crystal	symmetry	system	method	remark	calculated band gap [eV]	experiment
monoclinic SnGe2S3	Cm, monoclinic	-	GW (G0W0 from PBE)	doubtful: the gap is so narrow that the bands may be crossed or inverted	0.09	-
Mg2CdSn5O8	Pm	at 2 GPa	HSEsol	-	0.48	-
triclinic SnMg4GeSi2N8	P1, triclinic	-	HSE06+D3(BJ)	-	4.06	-
monoclinic Al3GaN4	Cm, monoclinic	under biaxial strain of +1% in the (001) plane, other dimensions fixed	DFT-PBEsol	-	3.29	Al3GaN4 (alloy, P63mc): band gap 5.2 eV (film, doped, 295 K, photoluminescence)
monoclinic V2ZnO6	C2, monoclinic	(001) biaxial strain, ε = +1.6%	DFT-PBE	doubtful: this method may have relaxed the cell to another structure than the given one	2.44	unstrained V2ZnO6 (C2/m): band gap 2.09 eV (powder, diffuse reflectance)
monoclinic TiZrO4	P2_1, monoclinic	-	GW (G0W0 from PBE)	-	4.05	TiZrO4 (alloy, Pbcn): band gap 3.65 eV (diffuse reflectance at room temperature)
tetragonal CuLi3O3	P4_2/mnm, tetragonal	(001) biaxial strain, ε = -1.5%	B3LYP	-	3.08	CuLi3O3 (phase not stated): band gap 0.88 eV (298 K, n-type)
orthorhombic GeBi2Se2Te2	Imm2, orthorhombic	-	optB88-vdW	doubtful: the gap is so narrow that the bands may be crossed or inverted	0.13	-
tetragonal GeSe2	I-42d, tetragonal	-	HSE06@PBE	-	2.43	GeSe2 (amorphous): optical gap 2.2 eV (optical absorption)
Na3ScCl6	P21/c	-	DFT-HSE06	-	5.66	-
ZrPtS4	-	sheet, +0.8% uniaxial strain along a shortest lattice vector	DFT-PBEsol	-	0.78	-
rutile GeO2	P4_2/mnm, tetragonal	-	DFT-PBEsol	-	1.15	band gap 4.68 eV (rutile, 10 K, optical absorption)
orthorhombic Au2Cs2I3Cl3	Fmm2, orthorhombic	under uniaxial strain of -3.6% in the [001] direction	DFT-PBE	-	0.62	-
rhombohedral Ru4GeSi3	R3, rhombohedral	under uniaxial strain of -1.2% in the [0001] direction	HSE06@PBE	-	0.30	-
monoclinic AlGa3P2As2	Pm, monoclinic	-	DFT-PBE	-	1.12	-
monoclinic Al2Mg3N4	C2/c, monoclinic	under biaxial strain of +3% in the (100) plane, other dimensions fixed	HSE06@PBE	-	3.44	-
orthorhombic NbPb2ScO6	Pmm2, orthorhombic	-	DFT-r2SCAN	-	2.72	NbPb2ScO6 (alloy, Pm-3m): band gap 3.2 eV (optical absorption edge)
Rb3Na2Br5	I4/mmm	at 6 GPa	PBE+D3(BJ)	-	4.36	-
wurtzite CdS	P63mc	+2.4% biaxial strain in the (11-20) plane	rSCAN	-	1.29	unstrained CdS (wurtzite, P63mc): band gap 2.42 eV (at Γ)
CsKF2	P4/mmm	-	DFT-PBEsol	-	5.01	-
trigonal K2As2SnS6	P-3, trigonal	under uniaxial strain of -1.5% in the [11-20] direction	HSE03	-	1.92	unstrained K2As2SnS6 (P-3): band gap 1.89 eV (powder, diffuse reflectance)
orthorhombic Al4Ni2TaTi	Pmm2, orthorhombic	-	DFT-PBEsol	-	0.00	-
monoclinic ZnMgSi2N4	Pc, monoclinic	at 5 gigapascals	r²SCAN+rVV10	-	4.25	-
tetragonal ZnSnO2	P4mm, tetragonal	at 6 gigapascals	optB88-vdW+U	-	0.61	-